Calculated properties

1. CaYCuTe₃ (Cmcm): r2SCAN meta-GGA lattice constant a 4.256 Å, lattice constant b 14.21 Å, lattice constant c 11.38 Å
2. Fe₃S (I-4): DFT (PBEsol) lattice constant a 8.927 Å, lattice constant c 4.273 Å, density 7.786 g/cm³, mean distance to the nearest neighbour 2.208 Å, shortest distance between two atoms 2.183 Å [lab value: a = 9.144, c = 4.509 Å (powder, Powder X-ray diffraction), density 7.05 g/cm³ (298 K)]
3. Sc3HfC2S2 (P3m1), Se substituting for S (next to 3 Hf and 3 Sc), 1 in 8: r2SCAN meta-GGA lattice constant a 3.435 Å, lattice constant c 12.00 Å, mean distance from the doped site to its 6 nearest neighbours 2.715 Å, change in volume per atom 0.883 %
4. YRhBi₂ (C2/m): DFT (PBEsol) lattice constant a 6.380 Å, lattice constant b 6.380 Å, lattice constant c 9.950 Å, density 10.55 g/cm³, mean distance to the nearest neighbour 2.945 Å, β of the conventional cell 108.6 °
5. HfZrTi4N6 (P3m1): r2SCAN meta-GGA lattice constant a 3.078 Å, lattice constant c 15.04 Å
6. Ga7Te10 (R32), Cu substituting for Te (site 1 of 5), 1 in 20: DFT (PBEsol) lattice constant a 13.96 Å, lattice constant c 17.42 Å, mean distance from the doped site to its 3 nearest neighbours 2.501 Å, change in volume per atom -6.345 %
7. Sr₂Ag₃AlSn₄ (C222), potassium incorporated on the strontium sublattice (K_Sr), 1 in 6: DFT (PBEsol) lattice constant a 6.330 Å, lattice constant b 6.353 Å, lattice constant c 12.23 Å, mean distance from the doped site to its 16 nearest neighbours 3.628 Å, change in volume per atom 0.350 %
8. ordered Cd₀.₂Hg₀.₆Zn₀.₂Te (C2), gallium incorporated on the mercury sublattice (Ga_Hg) (site 2 of 3), 1 in 9: r2SCAN meta-GGA lattice constant a 6.454 Å, lattice constant b 32.56 Å, lattice constant c 4.557 Å, mean distance from the doped site to its 4 nearest neighbours 2.725 Å, change in volume per atom -0.077 %
9. PrTeCl (P4/nmm), selenium incorporated on the chlorine sublattice (Se_Cl), 25% Se: DFT (PBEsol) lattice constant a 4.416 Å, lattice constant c 8.074 Å, mean distance from the doped site to its 8 nearest neighbours 3.006 Å, change in volume per atom 0.201 %
10. MnFe₂Co₃Ni₆ (P2/m), molybdenum incorporated on the iron sublattice (Mo_Fe), 1 in 4: DFT (PBEsol) lattice constant a 4.955 Å, lattice constant b 3.498 Å, lattice constant c 7.807 Å, mean distance from the doped site to its 12 nearest neighbours 2.492 Å, change in volume per atom 1.403 %
11. NiAu₃ (I4/mmm), palladium incorporated on the gold sublattice (Pd_Au) (site 3 of 3), 16.7% Pd: r2SCAN meta-GGA lattice constant a 3.955 Å, lattice constant c 15.80 Å, mean distance from the doped site to its 12 nearest neighbours 2.778 Å, change in volume per atom -2.177 %
12. Ag₄Al₃ (P1): r2SCAN meta-GGA lattice constant a 2.951 Å, lattice constant b 6.253 Å, lattice constant c 6.926 Å
13. ordered In₀.₅Ga₀.₅Se (P-6m2), chlorine incorporated on the selenium sublattice (Cl_Se) (site 2 of 4), 1 in 24: r2SCAN+D3(BJ) lattice constant a 3.901 Å, lattice constant c 32.88 Å, mean distance from the doped site to its 3 nearest neighbours 2.591 Å, change in volume per atom 0.496 %
14. Co4Pt4Ni (I4/mmm), Ag substituting for Pt, 1 in 12: DFT (PBEsol) lattice constant a 7.937 Å, lattice constant c 3.638 Å, mean distance from the doped site to its 12 nearest neighbours 2.665 Å, change in volume per atom 0.395 %
15. MnPdP (P4/nmm): r2SCAN meta-GGA lattice constant a 3.674 Å, lattice constant c 5.921 Å
16. MnGaGe (P4/nmm): DFT (PBEsol) lattice constant a 3.879 Å, lattice constant c 5.745 Å [lab value: a = 3.966, c = 5.885 Å]
17. 4H-gallium monoselenide, silicon incorporated on the gallium sublattice (Si_Ga) (site 2 of 4), 1 in 24: r2SCAN+D3(BJ) lattice constant a 3.755 Å, lattice constant c 32.03 Å, mean distance from the doped site to its 4 nearest neighbours 2.374 Å, change in volume per atom -0.446 %
18. Ir2CoGe4 (C2/m): r2SCAN meta-GGA lattice constant a 11.83 Å, lattice constant b 3.475 Å, lattice constant c 6.164 Å, density 10.68 g/cm³, mean distance to the nearest neighbour 2.369 Å, β of the conventional cell 115.7 °
19. B2 PdCu: r2SCAN meta-GGA lattice constant a 2.980 Å, density 10.66 g/cm³, mean distance to the nearest neighbour 2.581 Å, mean distance from Pd to its 8 nearest neighbours 2.581 Å [lab value: a = 2.99 Å (CsCl type)]
20. ordered K₀.₅Na₀.₅AlGe (P4mm), silicon incorporated on the germanium sublattice (Si_Ge) (site 2 of 2), 25% Si: r2SCAN meta-GGA lattice constant a 4.192 Å, lattice constant c 8.074 Å, mean distance from the doped site to its 4 nearest neighbours 2.556 Å, change in volume per atom -0.529 %
21. Zn3Mo2O9 (P21/m), P substituting for O (site 5 of 7), 1 in 36: HSE06 hybrid DFT lattice constant a 7.852 Å, lattice constant b 7.144 Å, lattice constant c 8.514 Å, mean distance from the doped site to its 2 nearest neighbours 2.317 Å, change in volume per atom 1.165 %
22. ferroelectric LiNbO3 (R3c), Br substituting for O, 1 in 24: r2SCAN meta-GGA lattice constant a 5.310 Å, lattice constant c 14.13 Å, mean distance from the doped site to its 4 nearest neighbours 2.529 Å, change in volume per atom 5.777 %
23. Ba2SrTeO6 (R-3), Na substituting for Ba, 1 in 8: r2SCAN meta-GGA lattice constant a 6.116 Å, lattice constant c 14.69 Å, change in volume per atom -0.258 %
24. ordered In₀.₅Ga₂.₅NAs₂ (Pm), selenium incorporated on the arsenic sublattice (Se_As) (site 3 of 4), 1 in 8: r2SCAN meta-GGA lattice constant a 6.626 Å, lattice constant b 3.792 Å, lattice constant c 9.299 Å, mean distance from the doped site to its 4 nearest neighbours 2.566 Å, change in volume per atom 1.056 %
25. CaAuInGa (C2/m): r2SCAN meta-GGA lattice constant a 10.54 Å, lattice constant b 4.525 Å, lattice constant c 7.247 Å, density 8.111 g/cm³, mean distance to the nearest neighbour 2.815 Å, β of the conventional cell 92.38 °
26. Mn5Ir (P-62m): r2SCAN meta-GGA lattice constant a 4.378 Å, lattice constant c 4.002 Å
27. RbSbTe₂ (R3m): DFT (PBEsol) lattice constant a 4.442 Å, lattice constant c 25.55 Å, density 5.277 g/cm³, mean distance to the nearest neighbour 3.209 Å, shortest distance between two atoms 3.073 Å
28. Y2Zn4GaAl3 (P-4m2), Hg substituting for Ga, 1 in 4: r2SCAN meta-GGA lattice constant a 4.131 Å, lattice constant c 10.76 Å, mean distance from the doped site to its 4 nearest neighbours 2.634 Å, change in volume per atom 0.964 %
29. W₂CoPt₄Cu (Pmmm), cadmium incorporated on the copper sublattice (Cd_Cu), 1 in 4: r2SCAN meta-GGA lattice constant a 3.857 Å, lattice constant b 3.865 Å, lattice constant c 7.862 Å, mean distance from the doped site to its 12 nearest neighbours 2.825 Å, change in volume per atom 1.577 %
30. Y₂CuAl₃ (P3m1): r2SCAN meta-GGA lattice constant a 4.446 Å, lattice constant c 7.229 Å
31. Ni4Zn3Ge (I4/mmm): r2SCAN meta-GGA lattice constant a 3.839 Å, lattice constant c 12.71 Å, density 8.928 g/cm³, mean distance to the nearest neighbour 2.474 Å, shortest distance between two atoms 2.465 Å
32. Hf₃SiO₈ (P-43m): HSE06 hybrid DFT lattice constant a 4.996 Å